monoclinic PbSn3S3Se (space group Cm, no. 8)
functional: PET-OMat-S (machine-learned potential)
cell volume per atom: 26.4 Å³/atom

La2O2Se (space group I4/mmm)
functional: MS1
cell volume per atom: 20.7 Å³/atom
measured: La2O2Se (P-3m1): volume 20.44 Å³/atom (diffraction)

monoclinic ScGaInAsS3 (space group Cm, no. 8)
functional: PET-MAD-S 1.6 (machine-learned potential)
cell volume per atom: 26.2 Å³/atom

rhombohedral CTe2 (space group R-3c, no. 167)
functional: optPBE-vdW
cell volume per atom: 37.2 Å³/atom